| crystal | symmetry | case | functional | remark | result | measured |
|---|---|---|---|---|---|---|
| Pb2Pd | I4/mcm | [001] axis strained uniaxially by +3% | GGA-PBEsol | - | density of electronic states g(E) within roughly 0.2 eV on either side of the Fermi level 0.531 states/eV per atom | - |
| SnScY | I4/mmm | - | GGA-PBE | - | density of electronic states g(E) within roughly 0.2 eV on either side of the Fermi level 1.303 states/eV per atom; G_VRH 37.66 GPa; Young's modulus (Voigt–Reuss–Hill average) 94.41 GPa; elastic stiffness constant C11 97.35 GPa; elastic stiffness constant C12 50.21 GPa; elastic stiffness constant C13 33.38 GPa | - |
| WC-type NbN | P-6m2 | - | PW91 | - | density of electronic states g(E) within roughly 0.2 eV on either side of the Fermi level 0.115 states/eV per atom | - |
| WMoN2 | P-3m1 | -1.5% biaxial strain in the (0001) plane, other dimensions held | GGA-PBE | - | density of electronic states g(E) within roughly 0.2 eV on either side of the Fermi level 0.439 states/eV per atom; average Fermi velocity 7.400 10⁵ m/s; elastic strain energy 12.24 meV atom⁻¹; average in-plane stress (σxx + σyy)/2 (tensile > 0) -13.10 GPa | - |
| WNbSe4 | P-6m2 | (0001)-plane biaxial strain: +3.6%, cell clamped out of plane | PBE+D3(BJ) | - | density of electronic states g(E) within roughly 0.2 eV on either side of the Fermi level 0.492 states/eV per atom; elastic strain energy 32.67 meV atom⁻¹; average in-plane stress (σxx + σyy)/2 (tensile > 0) 6.814 GPa | - |
| Ta4ZrC5 | R-3m | [0001] axis strained uniaxially by +0.8% | GGA-PBEsol | - | density of electronic states g(E) within roughly 0.2 eV on either side of the Fermi level 0.283 states/eV per atom; elastic strain energy 1.005 meV atom⁻¹; axial stress under uniaxial loading (tensile positive) 3.481 GPa | - |
| PtRu3 | Pm-3m | lattice parameters set to Fe3Pt values | rSCAN | - | density of electronic states g(E) within roughly 0.2 eV on either side of the Fermi level 0.880 states/eV per atom; average Fermi velocity 6.838 10⁵ m/s | - |
| NbZrSr2O6 | I4/m | -1.2% equibiaxial strain in (100) | GGA-PBE | - | density of electronic states g(E) within roughly 0.2 eV on either side of the Fermi level 0.242 states/eV per atom; elastic strain energy 3.883 meV atom⁻¹; average in-plane stress (σxx + σyy)/2 (tensile > 0) -3.753 GPa | - |
| NbTaSe2Te2 | P3m1 | - | GGA-PBE | - | density of electronic states g(E) within roughly 0.2 eV on either side of the Fermi level 0.931 states/eV per atom | - |
| FeCdO2 | P4/mmm | lattice parameters set to MgCdO2 values | LAK | - | density of electronic states g(E) within roughly 0.2 eV on either side of the Fermi level 0.846 states/eV per atom; average Fermi velocity 1.487 10⁵ m/s; spin polarization around the Fermi energy -98.16 %; largest local spin magnetic moment μ_spin 3.725 μB | - |
| TaSi3C2Ge2 | Cmm2 | pressure: 5 GPa | TPSS | - | density of electronic states g(E) within roughly 0.2 eV on either side of the Fermi level 0.312 states/eV per atom | - |
| Al4CuRh | P4/mmm | - | LDA | - | density of electronic states g(E) within roughly 0.2 eV on either side of the Fermi level 0.454 states/eV per atom | - |
| PtIr | C2/m | pressure: 4 GPa | GGA-PBE | - | density of electronic states g(E) within roughly 0.2 eV on either side of the Fermi level 1.280 states/eV per atom; average Fermi velocity 3.913 10⁵ m/s | - |
| LaFe2Si2 | I4/mmm | - | r²SCAN | - | density of electronic states g(E) within roughly 0.2 eV on either side of the Fermi level 0.574 states/eV per atom | - |
| CSi7 | P3m1 | - | r²SCAN | - | density of electronic states g(E) within roughly 0.2 eV on either side of the Fermi level 0.061 states/eV per atom | - |
| TaNb2P3 | Amm2 | - | RPBE | - | density of electronic states g(E) within roughly 0.2 eV on either side of the Fermi level 0.209 states/eV per atom | - |
| NbZrHfTe6 | P3m1 | - | r2SCAN+rVV10 | - | density of electronic states g(E) within roughly 0.2 eV on either side of the Fermi level 0.447 states/eV per atom | - |
| Pb3SiGe4 | P3m1 | - | WC | - | density of electronic states g(E) within roughly 0.2 eV on either side of the Fermi level 0.342 states/eV per atom | - |
| SnCd3Se2Te2 | Pmmm | - | r²SCAN | - | density of electronic states g(E) within roughly 0.2 eV on either side of the Fermi level 0.148 states/eV per atom | - |
| Zn3Cd2O5 | Immm | pressure: 4 GPa | GGA-PBEsol | doubtful | density of electronic states g(E) within roughly 0.2 eV on either side of the Fermi level 0.049 states/eV per atom | - |
| NbZr2Hf2N5 | I4/mmm | (110)-plane biaxial strain: +2%, cell clamped out of plane | GGA-PBE | - | density of electronic states g(E) within roughly 0.2 eV on either side of the Fermi level 0.325 states/eV per atom; elastic strain energy 18.04 meV atom⁻¹; average in-plane stress (σxx + σyy)/2 (tensile > 0) 11.87 GPa | - |
| PbSiAs2 | R3m | - | PBE+D3 | - | density of electronic states g(E) within roughly 0.2 eV on either side of the Fermi level 0.151 states/eV per atom; average Fermi velocity 3.812 10⁵ m/s | - |
| TiS2 (titanium(IV) sulfide) | P-3m1 | (0001)-plane biaxial strain: +1.5%, cell clamped out of plane | PBE+D3(BJ) | doubtful | density of electronic states g(E) within roughly 0.2 eV on either side of the Fermi level 0.153 states/eV per atom | - |
| ScGe2InTe5 | P3m1 | - | GGA-PBE | doubtful | density of electronic states g(E) within roughly 0.2 eV on either side of the Fermi level 0.132 states/eV per atom | - |
| SnMn3 | P6_3/mmc | AFM, alternating (0001) planes | GGA-PBE | - | density of electronic states g(E) within roughly 0.2 eV on either side of the Fermi level 0.684 states/eV per atom; largest local spin magnetic moment μ_spin 2.054 μB; energy referenced to the solution from a ferromagnetic initial guess -39.28 meV per Mn atom | SnMn3 (hexagonal, AB-stacked breathing kagome, P63/mmc): ordered moment 3 μB (for Mn, neutron diffraction) |
| FePd | R-3m | - | GGA-PBEsol | - | density of electronic states g(E) within roughly 0.2 eV on either side of the Fermi level 0.843 states/eV per atom; average Fermi velocity 3.901 10⁵ m/s; spin polarization around the Fermi energy -66.47 %; largest local spin magnetic moment μ_spin 2.838 μB | FePd (CuAuI type, P4/mmm): ordered moment 2.85 μB (for Fe) |
| TiSe2 (titanium diselenide) | - | sheet | r²SCAN | - | density of electronic states g(E) within roughly 0.2 eV on either side of the Fermi level 0.176 states/eV per atom; average in-plane Young's modulus of the sheet 66.30 N/m | - |
| ZrNbSiGe | Pmm2 | at 12 GPa | TPSS | - | density of electronic states g(E) within roughly 0.2 eV on either side of the Fermi level 0.439 states/eV per atom | - |
| cesium-I | - | - | vdW-DF | - | density of electronic states g(E) within roughly 0.2 eV on either side of the Fermi level 0.940 states/eV per atom; average Fermi velocity 6.710 10⁵ m/s; G_VRH 2.33 GPa; Young's modulus (Voigt–Reuss–Hill average) 6.29 GPa; elastic stiffness constant C11 8.10 GPa; elastic stiffness constant C12 6.55 GPa | shear modulus 0.65 GPa (bcc), Young's modulus 1.75 GPa (298 K), C11 2.47 GPa (bcc), C12 2.06 GPa (cubic, single crystal, 78 K) |
| ZnSnN2 (zinc tin nitride) | P-6m2 | - | optB88-vdW | - | density of electronic states g(E) within roughly 0.2 eV on either side of the Fermi level 0.272 states/eV per atom | - |
| Mg2CuGeO4 | Cm | +1.5% uniaxial strain along [001], other dimensions held | LDA | - | density of electronic states g(E) within roughly 0.2 eV on either side of the Fermi level 0.339 states/eV per atom | - |
| AlGa3N2AsP | Cm | (010)-plane biaxial strain: +1.5%, cell clamped out of plane | vdW-DF-cx | - | density of electronic states g(E) within roughly 0.2 eV on either side of the Fermi level 0.089 states/eV per atom | - |